{"compound": "orthorhombic CaNiV2O7", "space_group": "Pmmn, no. 59", "method": "PBE+U", "unit cell dimension a [Å]": 5.157, "lattice parameter b [Å]": 10.87, "c-axis lattice parameter [Å]": 5.144}
{"compound": "Ag11CuSn4", "space_group": "Amm2", "system": "+2.4% biaxial strain in the (001) plane", "method": "PBE", "unit cell dimension a [Å]": 4.914, "lattice parameter b [Å]": 12.32, "c-axis lattice parameter [Å]": 10.23, "ρ_calc [g/cm3]": 9.243, "⟨dNN⟩ [Å]": 2.931, "shortest Sn–X distance (X in the first shell) [Å]": 2.924}
{"compound": "orthorhombic AgLiTa2O6", "space_group": "Cmmm, no. 65", "method": "PBE", "unit cell dimension a [Å]": 7.789, "lattice parameter b [Å]": 7.829, "c-axis lattice parameter [Å]": 3.976, "ρ_calc [g/cm3]": 7.845, "⟨dNN⟩ [Å]": 2.095, "shortest Ta–X distance (X in the first shell) [Å]": 1.988}
{"compound": "LuCoSi2", "space_group": "Immm", "method": "PBE", "unit cell dimension a [Å]": 3.997, "lattice parameter b [Å]": 8.320, "c-axis lattice parameter [Å]": 15.03}
{"compound": "monoclinic HfSn3S8", "space_group": "C2/m, no. 12", "method": "r2SCAN+D3(BJ)", "unit cell dimension a [Å]": 13.41, "lattice parameter b [Å]": 3.645, "c-axis lattice parameter [Å]": 12.69, "ρ_calc [g/cm3]": 4.779, "⟨dNN⟩ [Å]": 2.554, "conventional unit-cell parameter β [degrees]": 117.6}
{"compound": "monoclinic HfPtSe4", "space_group": "C2/m, no. 12", "system": "biaxial ε∥ = -2.4%, (100) plane", "method": "r2SCAN+D3(BJ)", "unit cell dimension a [Å]": 13.60, "lattice parameter b [Å]": 3.631, "c-axis lattice parameter [Å]": 6.048, "ρ_calc [g/cm3]": 8.315, "⟨dNN⟩ [Å]": 2.554, "shortest Pt–X distance (X in the first shell) [Å]": 2.529}
{"compound": "VRuO4", "space_group": "Cmmm", "method": "PBE", "unit cell dimension a [Å]": 6.578, "lattice parameter b [Å]": 6.673, "c-axis lattice parameter [Å]": 2.797, "ρ_calc [g/cm3]": 5.843, "⟨dNN⟩ [Å]": 1.922, "shortest V–X distance (X in the first shell) [Å]": 1.907}
{"compound": "trigonal GaAlAs2", "space_group": "P3m1, no. 156", "system": "biaxial ε∥ = -2.4%, (0001) plane", "method": "PBEsol", "unit cell dimension a [Å]": 3.915, "c-axis lattice parameter [Å]": 6.678, "ρ_calc [g/cm3]": 4.620, "⟨dNN⟩ [Å]": 2.424, "shortest Ga–X distance (X in the first shell) [Å]": 2.428, "distance from gallium to the furthest atom in its first coordination sphere [Å]": 2.461}
{"compound": "cubic BaZrO3", "space_group": "Pm-3m, no. 221", "system": "optimized from Pm-3m input geometry", "method": "PBEsol", "unit cell dimension a [Å]": 4.191, "ρ_calc [g/cm3]": 6.240, "⟨dNN⟩ [Å]": 2.269, "shortest interatomic distance involving Zr [Å]": 2.095, "measured": "a = 4.191 Å (diffraction), density = 6.26 g/cm³ (cubic, theoretical density)"}
{"compound": "Fe2CoPd", "space_group": "P4/mmm", "system": "-0.5% biaxial strain in the (001) plane", "method": "PBEsol", "unit cell dimension a [Å]": 2.688, "c-axis lattice parameter [Å]": 6.732, "ρ_calc [g/cm3]": 9.457, "⟨dNN⟩ [Å]": 2.486, "shortest Co–X distance (X in the first shell) [Å]": 2.430, "distance from cobalt to the furthest atom in its first coordination sphere [Å]": 2.688}
{"compound": "Mo3Ru3Co", "space_group": "R3m", "system": "-1.5% biaxial strain in the (0001) plane", "method": "PBEsol", "unit cell dimension a [Å]": 2.659, "c-axis lattice parameter [Å]": 46.45, "ρ_calc [g/cm3]": 11.38, "⟨dNN⟩ [Å]": 2.642, "shortest Mo–X distance (X in the first shell) [Å]": 2.618, "distance from molybdenum to the furthest atom in its first coordination sphere [Å]": 2.745}
{"compound": "monoclinic Hg2P3Cl", "space_group": "C2/c, no. 15", "system": "uniaxially strained by +0.8% along [100]", "method": "PBEsol", "unit cell dimension a [Å]": 7.920, "lattice parameter b [Å]": 8.781, "c-axis lattice parameter [Å]": 7.568, "ρ_calc [g/cm3]": 6.759, "⟨dNN⟩ [Å]": 2.415, "shortest Hg–X distance (X in the first shell) [Å]": 2.458, "measured": "Hg2P3Cl (C2/c): a = 7.834, b = 8.844 Å (crystal structure refinement, on the paper's own axes)"}
{"compound": "rhombohedral SrSiSb", "space_group": "R3, no. 146", "system": "pressurized to 1 GPa", "method": "PBEsol", "unit cell dimension a [Å]": 10.21, "c-axis lattice parameter [Å]": 11.32, "ρ_calc [g/cm3]": 4.626, "⟨dNN⟩ [Å]": 2.744, "shortest Sr–X distance (X in the first shell) [Å]": 3.088, "distance from strontium to the furthest atom in its first coordination sphere [Å]": 3.732}
{"compound": "orthorhombic Cd4SSe2Te", "space_group": "Pmm2, no. 25", "system": "uniaxially strained by -2% along [010]", "method": "PBEsol", "unit cell dimension a [Å]": 4.341, "lattice parameter b [Å]": 4.257, "c-axis lattice parameter [Å]": 12.36, "ρ_calc [g/cm3]": 5.577, "⟨dNN⟩ [Å]": 2.622, "shortest Se–X distance (X in the first shell) [Å]": 2.632}
{"compound": "monoclinic W2MoSi6", "space_group": "C2/m, no. 12", "system": "biaxial ε∥ = +1.5%, (001) plane", "method": "PBEsol", "unit cell dimension a [Å]": 8.582, "lattice parameter b [Å]": 3.253, "c-axis lattice parameter [Å]": 9.568, "ρ_calc [g/cm3]": 8.517, "⟨dNN⟩ [Å]": 2.612, "shortest Mo–X distance (X in the first shell) [Å]": 2.610}
{"compound": "rhombohedral GeTe", "method": "LDA", "unit cell dimension a [Å]": 4.131, "c-axis lattice parameter [Å]": 10.36, "ρ_calc [g/cm3]": 6.513, "⟨dNN⟩ [Å]": 2.815, "measured": "a = 4.163 Å (powder X-ray diffraction), density = 6.29 g/cm³ (rhombohedral, low-temperature, x-ray density)"}